DFT results

## MgCd3(SeO3)4 in P-1
r2SCAN results
mean atomic volume: 14.7 A^3/atom
observed: volume 14.72 Å³/atom (298 K, diffraction)

## CsAgBaCl₄ in P2₁/m, No. 11
r²SCAN+rVV10 results
mean atomic volume: 31.4 A^3/atom